YCo2Ga3 (P6/mmm) by r2SCAN meta-GGA => compression modulus 120 GPa
orthorhombic RuSc$_{5}$ (Cmmm) by r2SCAN meta-GGA => G 25 GPa, elastic modulus 67 GPa
trigonal GaRe$_{2}$Zr$_{3}$ (P$\bar{3}$m1) by r2SCAN meta-GGA => volume 18.1 Å³/atom
cubic ordered InSb$_{0.25}$As$_{0.75}$ (P$\bar{4}$3m) by r²SCAN+rVV10 (remark: without scattering by electrons) => κ$_{ph}$,a (300 K, r2SCAN BTE) 14.33 W/m·K, BTE-calculated b-direction phonon thermal conductivity κ$_{ph}$ at room temperature in r2SCAN 14.33 W/m·K, c-axis phonon thermal conductivity κ$_{ph}$ at room temperature (Boltzmann transport equation, r²SCAN meta-GGA) 14.33 W/m·K, r2SCAN-BTE orientationally averaged lattice thermal conductivity at room temperature in the isotopically pure limit 14.36 W/m·K, lattice thermal conductivity along the most conductive direction at room temperature (BTE, r2SCAN) 14.33 W/m·K
tetragonal FeLiP (P4/nmm) by r2SCAN meta-GGA => ΔH$_{f}$ -0.60 eV per atom
tetragonal Pd$_{2}$BaO$_{4}$ (I4$_{1}$/a) by r2SCAN meta-GGA => ΔH$_{f}$ -1.28 eV per atom
hexagonal Zn$_{3}$LuN$_{3}$ (P6$_{3}$/mmc) by Boltzmann equation in r²SCAN => off-diagonal share of the lattice thermal conductivity at room temperature from r2SCAN Boltzmann transport 5.51 %, lattice thermal conductivity anisotropy ratio κ$_{max}$/κ$_{min}$ at room temperature (BTE, r2SCAN) 1.43, κ$_{lat}$ along the lowest-conductivity axis (T = 300 K, BTE, r²SCAN) 5.25 W/m·K, mean relative phonon linewidth at room temperature (BTE, r2SCAN) 2.75 %, mean κ$_{lat}$ at room temperature obtained by solving the phonon Boltzmann equation with r2SCAN force constants 6.77 W/m·K
half-Heusler PtScSb by HSE06 hybrid DFT => total magnetic moment per atom 0.00 μB/atom
monoclinic BaB$_{2}$S$_{4}$ (Cc), (0 1 0) face by r²SCAN+rVV10 => γ$_{surf}$ 0.33 J m-2
orthorhombic Zn$_{2}$CuF$_{5}$ (Cmcm) by r²SCAN0, of the electrons alone, at long wavelengths => birefringence Δn 0.012, refraction index 1.528
tetragonal CuHfSiAs (P4/nmm) by r2SCAN meta-GGA => total magnetic moment per atom 0.00 μB/atom
monoclinic Nb$_{5}$ZrC$_{5}$ (C2/m) by r2SCAN meta-GGA => hyperbolic bandwidth 0.00 eV, chroma C* 6, perceptual lightness L* 77, CIE a* -1, b* 6, minimum plasma energy over polarizations 3.02 eV
Sm3Co6Sn5 (Immm) by r²SCAN, with independent particles => k$_{film}$(193 nm) 2.34, 193 nm refractive index (RI) of the film 1.57
trigonal Th$_{2}$N$_{2}$Se (P$\bar{3}$m1) by r2SCAN meta-GGA => G 63 GPa, elastic modulus 162 GPa
tetragonal Cs$_{2}$KTaO$_{8}$ (I$\bar{4}$2m) by r2SCAN meta-GGA => volume 17.8 Å³/atom
tetragonal InMgCuTe$_{3}$ (I$\bar{4}$2d) by r²SCAN+rVV10 => density 5.23 g/cc, formation energy ΔE$_{cp}$ relative to the most competing phases 17 meV/atom, E$_{coh}$ 3.23 eV per atom
tetragonal Pr$_{5}$GeSi$_{2}$ (I4/mcm) by DFT (PBEsol) => density 6.60 g/cc, formation energy ΔE$_{cp}$ relative to the most competing phases -11 meV/atom, density of states at the Fermi level 1.09 per eV per atom
monoclinic Pd$_{5}$P (C2/m) by r2SCAN meta-GGA => G 31 GPa, elastic modulus 86 GPa
monoclinic Cr$_{2}$O$_{5}$P (C2/c) by r²SCAN+U => density 3.99 g/cc, formation energy ΔE$_{cp}$ relative to the most competing phases 40 meV/atom
orthorhombic Ti$_{2}$Li$_{4}$O$_{5}$ (Cmmm) by r2SCAN meta-GGA => site magnetic moment (max.) 0.50 μB, μ_0M_s 0.00 T, magnitude of the spin polarization at the Fermi level 0.00 %, energy advantage of parallel spin alignment over the best alternative arrangement -20 meV per magnetic atom
orthorhombic Be$_{2}$BaSi$_{2}$O$_{7}$ (Pmn2$_{1}$) by r2SCAN meta-GGA => volume 11.2 Å³/atom; vs observed: volume 11.16 Å³/atom (293 K, diffraction)
CaGa2S4 (Cccm) by HSE06 hybrid DFT => calculated direct gap E$_{g}$^dir 3.93 eV; vs observed: CaGa2S4 (orthorhombic, Fddd): band gap 4.2 eV
orthorhombic Sm$_{2}$BaO$_{4}$ (Pnma) by HSE06 hybrid DFT (remark: 4f levels left out) => calculated direct gap E$_{g}$^dir 4.62 eV
orthorhombic In$_{4}$Pd$_{2}$Y$_{5}$ (Pbam) by r2SCAN meta-GGA => density 6.91 g/cc, formation energy ΔE$_{cp}$ relative to the most competing phases -2 meV/atom, E$_{coh}$ 4.29 eV per atom, density of states at the Fermi level 0.58 per eV per atom